| compound | space group | case | functional | remark | result | lab value |
|---|---|---|---|---|---|---|
| (10$\bar{1}$0)-oriented WN surface | P6$_{3}$mc | 5.1 Å film | DFT-PBE | - | E$_{vac}$ − E$_{F}$ 4.9 eV | WN (phase not stated): work function 5 eV |
| α-SnSe | Pnma | sheet, 3 layers | HSEsol | - | calculated min. direct gap 1.334 eV | bulk SnSe (orthorhombic (GeS-type, Pnma)): smallest direct gap 1.07 eV (single crystal, 20 K, photoreflectance) |
| (110)-oriented BSb surface | F$\bar{4}$3m | 7.4 Å film | HSE03 | - | ionization potential 5.1 eV | - |
| ReO3-type AlF$_{3}$ | - | neutral lithium in an interstitial position, 32-atom cell | DFT-r2SCAN | doubtful | net spin magnetisation per cell 0.391 Bohr magnetons; maximum local spin moment 0.006 Bohr magnetons | - |
| (001)-oriented rock-salt MnO surface | Fm$\bar{3}$m | 17.4 Å film | DFT-PBEsol | not the ground state | specific surface energy 0.6 J/m^2 | - |
| TaMoS$_{2}$Se$_{2}$ | P$\bar{6}$m2 | chlorine substituting for sulfur, 1 in 8 | DFT-r2SCAN | - | mean density of states in a window of roughly ±0.4 eV centred on E$_{F}$ 0.260 states/eV per atom | - |
| PbSe | Cmcm | two-dimensional crystal, 2 layers | optB88-vdW | doubtful | directionally averaged hole effective mass (harmonic mean) 0.153 m_0 | - |
| GeSiO$_{4}$ | P2$_{1}$ | - | DFT-PBEsol | - | Ge–neighbour distance averaged over the 5 closest atoms 2.021 Å | - |
| (10$\bar{1}$0)-oriented hcp Tc surface | P6$_{3}$/mmc | 7.1 Å film | DFT-PBE | - | mean density of states in a window of roughly ±0.2 eV centred on E$_{F}$ 1.111 states/eV per atom | - |
| (11$\bar{2}$0)-oriented Ti surface | P6/mmm | 9.0 Å film | DFT-PBE | - | E$_{vac}$ − E$_{F}$ 3.8 eV | Ti (hcp, P63/mmc): work function 4.33 eV |
| NbW$_{3}$S$_{4}$Se$_{4}$ | Cm | two-dimensional crystal, 1 layer | r2SCAN+D3(BJ) | - | cleaving energy 0.5 J/m^2 | - |
| RuNiGeSi | P21 | (001) surface, 4.8 Å film | SevenNet-l3i5 (machine-learned potential) | - | specific surface energy 1.2 J/m^2 | - |
| BaN2 | C2/c | - | DFT-PBE | doubtful: it includes the strain energy of another functional's geometry | formation energy -0.5 eV per atom | formation enthalpy -41 kcal/mol (298 K) |
| In$_{4}$Se$_{3}$S | Pm | two-dimensional crystal, 1 layer | r2SCAN+D3(BJ) | doubtful | ionization potential 6.3 eV | - |
| (110)-oriented zinc-blende InAs surface | F$\bar{4}$3m | 12.9 Å film | DFT-PBE | - | calculated min. direct gap 0.546 eV | bulk InAs (F-43m): band gap 0.36 eV |
| YAlO3 | R-3c | (11-20) surface, 10.6 Å film | BLYP | - | ionization potential 6.2 eV | - |
| (010)-oriented GeSiN$_{2}$O surface | Cm | 4.5 Å film | PET-OMat-S (machine-learned potential) | - | specific surface energy 2.0 J/m^2 | - |
| Ba$_{2}$SnPbS$_{4}$ | P2$_{1}$ | - | DFT-r2SCAN | - | formation energy -1.5 eV per atom | - |
| Ge$_{5}$SiN$_{8}$ | R$\bar{3}$m | aluminum substituting for germanium (4-fold site), 1 in 10 | PET-OMat-S (machine-learned potential) | - | substitutional energy -1.4 eV | - |
| GaSBr | Pmmn | two-dimensional crystal, 2 layers | HSE06@PBE | - | calculated energy band gap 2.2 eV | - |
| Ge3N4 | I-43d | neutral Ge vacancy, 28-atom cell, N-rich | RPBE | doubtful: it includes the strain energy of another functional's geometry | formation energy 7.5 eV | - |
| (11$\bar{2}$0)-oriented NiAs-type MnSb surface | P6$_{3}$/mmc | 6.1 Å film | DFT-PBE | - | mean nearest-neighbour distance 2.710 Å; extent of the slab's atomic coordinates along the surface normal 4.157 Å; minimum distance between any two atoms 2.682 Å | - |
| (001)-oriented MoPt2-type VNi$_{2}$ surface | - | 18.8 Å film | DFT-PBE | - | specific surface energy 2.9 J/m^2 | - |
| (110)-oriented zinc-blende GaN surface | - | 9.7 Å film | DFT-PBE | - | specific surface energy 1.7 J/m^2 | - |
| GaP | - | thin film exposing the (110) face, about 10 Å thick, with As for the outermost P | HSE06@PBE | - | calculated min. direct gap 2.201 eV | - |
| Si4Ge3Sn | Cm | neutral Sn vacancy, 32-atom cell, from the pure elements | DFT-PBE | doubtful: it includes the strain energy of another functional's geometry | formation energy 1.7 eV | - |
| InGaSb2 | I-42d | - | PET-OMAD-S (machine-learned potential) | - | elastic stiffness constant C$_{44}$ 29.17 GPa; Poisson's ratio (Hill) 0.289; empirical Vickers hardness estimate 3.302 GPa; longitudinal sound speed in the polycrystalline material 3.610 km/s; polycrystalline shear wave velocity 1.966 km/s; Θ$_{D}$ (elastic) 206.9 K | - |
| W$_{4}$S$_{3}$Se$_{5}$ | Pm | neutral missing tungsten atom (site 2 of 4), 24-atom cell | DFT (LDA) | - | calculated E$_{gap}$ (HOMO-LUMO) 0.000 eV | - |
| Ge$_{3}$Si$_{2}$C | P3m1 | - | DFT-PBEsol | - | mean density of states in a window of roughly ±0.4 eV centred on E$_{F}$ 0.105 states/eV per atom | - |
| HfZrTi$_{2}$O$_{8}$ | Pm | - | DFT-PBEsol | - | VRH shear modulus G 23.35 GPa; E$_{Hill}$ 59.60 GPa; ΔE$_{mix}$ vs. Pmc21 ZrTiO$_{4}$ and Pmc21 HfTiO$_{4}$ 0.113 meV per atom | - |
| PbGe | P3m1 | bismuth substituting for lead (site 1 of 3), 1 in 12 | optB88-vdW | - | mean density of states in a window of roughly ±0.4 eV centred on E$_{F}$ 0.434 states/eV per atom | - |
| (10$\bar{1}$0)-oriented WZ InP surface | - | 10.9 Å film | PET-OMAD-S (machine-learned potential) | - | specific surface energy 0.6 J/m^2 | InP (F-43m): surface energy 0.86 J/m² (single crystal, (110) face, indentation bend fracture) |